{"compound": "TiCrCo4", "space_group": "F-43m", "method": "PBE", "magnetization M [μB per atom]": 1.16}
{"compound": "HfTi3S8", "space_group": "I-42m", "method": "PET-OMat-S (machine-learned potential)", "remark": "without LO-TO splitting", "highest phonon wavenumber at q = 0 (without LO–TO splitting) [cm^-1]": 401}
{"compound": "Sn2GePb", "space_group": "Pmm2", "method": "WC", "calculated band gap [eV]": 0.00}
{"compound": "Ba7CaZr8O24", "space_group": "Pm-3m", "method": "MACE-MPA-0 (machine-learned potential)", "volume per atom [Å3/atom]": 15.3}
{"compound": "Ti2N2O", "space_group": "Cmc2_1", "method": "PBE", "remark": "without LO-TO splitting", "highest phonon wavenumber at q = 0 (without LO–TO splitting) [cm^-1]": 848}
{"compound": "FeNbS4", "space_group": "P-6m2", "system": "ferromagnetic", "method": "LDA (VWN)", "magnetization M [μB per atom]": 0.22}
{"compound": "indium(III) oxide", "space_group": "C2/m", "method": "r2SCAN+D4", "structural energy difference relative to the Ia-3 form [meV per atom]": 93.10}
{"compound": "Sn2GeSiO8", "space_group": "C2", "system": "uniaxial strain ∥ [100]: +1.5%", "method": "mBJ", "calculated minimum direct band gap [eV]": 4.837}
{"compound": "MnSe2O6", "space_group": "P2_1/c", "system": "uniaxial strain ∥ [001]: -1.5%", "method": "PET-OMat-S (machine-learned potential)", "volume per atom [Å3/atom]": 14.7}
{"compound": "Fe2CoNi", "space_group": "P4/mmm", "system": "under biaxial strain of +1% in the (001) plane, other dimensions fixed", "method": "MEAM (force field)", "strain energy [meV per atom]": 2.818, "average in-plane stress (tensile positive) [GPa]": 3.811}
{"compound": "ScBa2TaO6", "space_group": "P4/mmm", "system": "P4/mmm order with 67% unlike pairs", "method": "PBE", "ΔHf [eV/atom]": -3.15}
{"compound": "Ti", "space_group": "Im-3m", "system": "at 5 GPa", "measured": "Ti (β (bcc), Im-3m) at ambient pressure: band gap 0 eV (metallic, no gap)", "method": "WC", "calculated band gap [eV]": 0.00}
{"compound": "Gd6Cd8Zn15", "space_group": "Fm-3m", "method": "PBE+U", "magnetization M [μB per atom]": 1.54}
{"compound": "TaNbSb2O10", "space_group": "Pm", "method": "MACE-MPA-0+D3(BJ) (machine-learned potential)", "remark": "without LO-TO splitting", "highest phonon wavenumber at q = 0 (without LO–TO splitting) [cm^-1]": 860}
{"compound": "HfZrSi2", "space_group": "P21/m", "system": "+1% biaxial strain in the (001) plane", "method": "PBE", "mean density of states in a window of roughly ±0.2 eV centred on EF [states/eV per atom]": 0.243, "strain energy [meV per atom]": 2.811, "average in-plane stress (tensile positive) [GPa]": 2.659}
{"compound": "WMoS2Se2", "space_group": "P3m1", "measured": "WMoS2Se2 (alloy, P63/mmc): optical gap 1.74 eV (nanostructure, UV-Vis absorbance)", "method": "HSE06@PBE", "calculated band gap [eV]": 1.16}
{"compound": "zinc blende SiSn", "system": "uniaxial strain ∥ [111]: +1%", "method": "PET-OMat-S (machine-learned potential)", "frequency of the lowest Γ-point optical mode (negative values denote imaginary frequencies) [cm^-1]": 332.0}
{"compound": "AuTlAsCl", "space_group": "P3m1", "system": "under 4 GPa", "method": "rev-vdW-DF2", "volumetric strain [%]": -13.89}
{"compound": "YScBN3", "space_group": "P3m1", "method": "PBEsol", "ΔHf [eV/atom]": -0.71}
{"compound": "ScIn2AlO6", "space_group": "R3", "system": "R3 ordered phase, 46% dissimilar pairs", "method": "SevenNet-l3i5+D3(BJ) (machine-learned potential)", "volume per atom [Å3/atom]": 11.4}
{"compound": "TaNbC2", "space_group": "R-3m", "method": "PET-OMAD-S (machine-learned potential)", "volume per atom [Å3/atom]": 11.0}
{"compound": "TeO2Se", "space_group": "P4/mmm", "method": "PBE", "volume per atom [Å3/atom]": 21.4}
{"compound": "η2-AlCu", "space_group": "C2/m", "system": "+2.4% biaxial strain in the (100) plane", "method": "PBE", "mean density of states in a window of roughly ±0.2 eV centred on EF [states/eV per atom]": 0.226, "strain energy [meV per atom]": 10.26, "average in-plane stress (tensile positive) [GPa]": 4.810}
{"compound": "Cd3HgS4", "space_group": "P-43m", "method": "PET-OMAD-S (machine-learned potential)", "volume per atom [Å3/atom]": 24.9}
{"compound": "Sn2CGe", "space_group": "R3m", "system": "uniaxial strain ∥ [1-100]: -1%", "method": "PBEsol", "unit-cell parameter a [Å]": 3.873, "lattice parameter c [Å]": 19.88, "ρ_calc [g/cm3]": 6.169, "mean nearest-neighbour distance [Å]": 2.311, "minimum first-shell distance around Sn [Å]": 2.196, "largest Sn–ligand distance in the first coordination shell [Å]": 2.330}
{"compound": "WMoSSe3", "space_group": "P3m1", "method": "PBEsol", "calculated minimum direct band gap [eV]": 1.456}
{"compound": "V2GeO", "space_group": "Cmmm", "method": "PBEsol", "remark": "without LO-TO splitting", "highest phonon wavenumber at q = 0 (without LO–TO splitting) [cm^-1]": 602}
{"compound": "BaPbTi2O6", "space_group": "Pmm2", "method": "PBE", "calculated minimum direct band gap [eV]": 2.166}
{"compound": "LiAgCSe3", "space_group": "Cc", "method": "HSE06", "calculated band gap [eV]": 1.58}
{"compound": "W2Se3Te", "space_group": "P3m1", "system": "biaxial ε∥ = -0.5%, (0001) plane", "method": "r²SCAN", "reciprocal of the direction-averaged inverse hole effective mass [m_0]": 1.040}
{"compound": "TaCr3Si4", "space_group": "R3", "method": "MACE-MPA-0 (machine-learned potential)", "volume per atom [Å3/atom]": 13.5}
{"compound": "AgCuCr2O4", "space_group": "C2/m", "method": "PBEsol", "unit-cell parameter a [Å]": 11.92, "b [Å]": 2.969, "lattice parameter c [Å]": 5.118, "ρ_calc [g/cm3]": 6.283, "mean nearest-neighbour distance [Å]": 1.940, "interaxial angle β in the conventional cell [°]": 98.00}